DFT results

TiO2-II in Pbcn by DFT-PBE → calculated density 4.211 g/cm³, avg. NN distance r_NN 1.880 Å, a-axis lattice constant 4.583 Å, cell length b 5.575 Å, cell length c 4.931 Å, average distance from the Ti site to its 7 nearest neighbors 2.157 Å [experiment: density = 4350 kg/m³ (α-PbO2 type, orthorhombic, theoretical (X-ray) density), a = 4.531, b = 5.501, c = 4.906 Å (powder, on the paper's own axes)]
As₂GaIn in P3m1, #156 by DFT-PBE → calculated density 5.201 g/cm³, avg. NN distance r_NN 2.543 Å, a-axis lattice constant 4.210 Å, cell length c 6.955 Å, average distance from the As site to its 4 nearest neighbors 2.590 Å
CsCl-type CdSr by DFT-r2SCAN → calculated density 5.033 g/cm³, avg. NN distance r_NN 3.500 Å, a-axis lattice constant 4.041 Å, average distance from the Cd site to its 8 nearest neighbors 3.500 Å [experiment: a = 4.011 Å (CsCl type)]
Fe₂MnNi in P2/m, #10 by DFT-PBEsol (remark: doubtful) → calculated density 9.010 g/cm³, avg. NN distance r_NN 2.432 Å, a-axis lattice constant 4.261 Å, cell length b 2.432 Å, cell length c 4.273 Å, conventional-cell β 110.3 deg
GeLi₄Se₆Si in Cm, #8 by DFT-PBE → calculated density 3.467 g/cm³, avg. NN distance r_NN 2.388 Å, a-axis lattice constant 7.184 Å, cell length b 12.35 Å, cell length c 6.505 Å, conventional-cell β 90.36 deg
CdS in R3m, #160 by DFT-r2SCAN → calculated density 4.711 g/cm³, avg. NN distance r_NN 2.547 Å, a-axis lattice constant 4.163 Å, cell length c 50.90 Å, closest interatomic contact involving cadmium 2.546 Å [experiment: CdS (wurtzite, zincblende): density = 4.82 g/cm³ (300 K)]
PbRuO3Te in Amm2 by DFT-PBEsol → calculated density 8.037 g/cm³, avg. NN distance r_NN 2.131 Å, a-axis lattice constant 3.106 Å, cell length b 6.453 Å, cell length c 9.974 Å, average distance from the Te site to its 2 nearest neighbors 2.881 Å
Al₃Cu₂Rh in Fmm2, #42 by DFT-r2SCAN → calculated density 6.280 g/cm³, avg. NN distance r_NN 2.421 Å, a-axis lattice constant 4.662 Å, cell length b 8.370 Å, cell length c 8.429 Å, average distance from the Rh site to its 13 nearest neighbors 2.794 Å
CdSSe₄ in Pmn2₁, #31 by DFT-PBEsol → calculated density 3.904 g/cm³, avg. NN distance r_NN 2.354 Å, a-axis lattice constant 7.586 Å, cell length b 7.407 Å, cell length c 6.970 Å, mean first-shell distance ⟨R⟩ for the Se site 2.327 Å
PtPdIr2Si4 in Pm by DFT-PBE → calculated density 11.19 g/cm³, avg. NN distance r_NN 2.415 Å, a-axis lattice constant 5.475 Å, cell length b 3.554 Å, cell length c 6.090 Å, conventional-cell β 90.12 deg
As₂CaZn₂ in P3̄m1, #164 by DFT-PBEsol → calculated density 5.220 g/cm³, avg. NN distance r_NN 2.598 Å, a-axis lattice constant 4.126 Å, cell length c 6.921 Å, average distance from the As site to its 4 nearest neighbors 2.524 Å [experiment: density = 5.06 g/cm³ (CaAl2Si2 type, X-ray density, X-ray diffraction), a = 4.162, c = 7.01 Å (diffraction)]
Ga4SiO8 in C2/m by DFT-PBEsol → calculated density 5.268 g/cm³, avg. NN distance r_NN 1.825 Å, a-axis lattice constant 12.32 Å, cell length b 2.953 Å, cell length c 9.322 Å, conventional-cell β 126.0 deg
CuInSn₂ in P6̄m2, #187 by DFT-PBE → calculated density 7.074 g/cm³, avg. NN distance r_NN 2.783 Å, a-axis lattice constant 4.350 Å, cell length c 11.91 Å, average distance from the In site to its 8 nearest neighbors 3.130 Å
cubic perovskite F₃RbZn, +1% biaxial strain in the (110) plane by DFT-PBEsol → calculated density 4.936 g/cm³, avg. NN distance r_NN 2.222 Å, shortest bond length from F to its first coordination sphere 2.054 Å, maximum first-shell F–neighbour separation r_max 2.073 Å, perpendicular strain ε_⊥ along the (110) normal -0.844 %
GaPO4 in I-4 by DFT-PBE → calculated density 2.921 g/cm³, avg. NN distance r_NN 1.597 Å, a-axis lattice constant 5.000 Å, cell length c 7.491 Å, average distance from the Ga site to its 4 nearest neighbors 1.844 Å [experiment: GaPO4 (α-quartz homeotype, P3121): density = 3.57 g/cm³ (single crystal, 298 K)]
AlLuO₆Sc₂ in P6̄m2, #187 by DFT-r2SCAN → calculated density 5.392 g/cm³, avg. NN distance r_NN 2.007 Å, a-axis lattice constant 3.422 Å, cell length c 11.78 Å, average distance from the Lu site to its 5 nearest neighbors 2.074 Å
CSi₇ in R3m, #160 by DFT-PBE → calculated density 2.416 g/cm³, avg. NN distance r_NN 2.193 Å, a-axis lattice constant 3.688 Å, cell length c 36.51 Å, average distance from the C site to its 4 nearest neighbors 2.131 Å
Re₂S₇SeW₂ in P3m1, #156 by PBE+D3(BJ) → calculated density 8.309 g/cm³, avg. NN distance r_NN 2.409 Å, a-axis lattice constant 3.150 Å, cell length c 24.26 Å, average distance from the W site to its 6 nearest neighbors 2.408 Å
ClFe₂P in P4̄m2, #115 by DFT-PBE → calculated density 4.888 g/cm³, avg. NN distance r_NN 2.267 Å, a-axis lattice constant 2.912 Å, cell length c 7.135 Å, average distance from the Fe site to its 4 nearest neighbors 2.303 Å
Ag₃CdNiSe₄ in P4̄3m, #215, +0.5% uniaxial strain along [001] by DFT-PBE → calculated density 5.891 g/cm³, avg. NN distance r_NN 2.566 Å, shortest bond length from Se to its first coordination sphere 2.498 Å, maximum first-shell Se–neighbour separation r_max 2.796 Å, mean transverse normal strain -0.217 %
Co₂IrNiSi₈ in R3m, #160 by DFT-PBE → calculated density 6.029 g/cm³, avg. NN distance r_NN 2.321 Å, a-axis lattice constant 3.846 Å, cell length c 38.27 Å, average distance from the Ir site to its 8 nearest neighbors 2.456 Å
GaP by DFT-PBE → calculated density 4.007 g/cm³, avg. NN distance r_NN 2.384 Å, a-axis lattice constant 5.506 Å, average distance from the P site to its 4 nearest neighbors 2.384 Å [experiment: density = 4.13 g/cm³ (theoretical density), a = 5.451 Å (cubic, 300 K)]
CdGeN2 in R3m by DFT-PBE → calculated density 6.321 g/cm³, avg. NN distance r_NN 1.944 Å, a-axis lattice constant 3.338 Å, cell length c 17.40 Å, mean first-shell distance ⟨R⟩ for the Ge site 1.771 Å
AlGaInN₃ in P3m1, #156 by DFT-PBE → calculated density 5.498 g/cm³, avg. NN distance r_NN 1.967 Å, a-axis lattice constant 3.292 Å, cell length c 8.160 Å, average distance from the N site to its 4 nearest neighbors 2.027 Å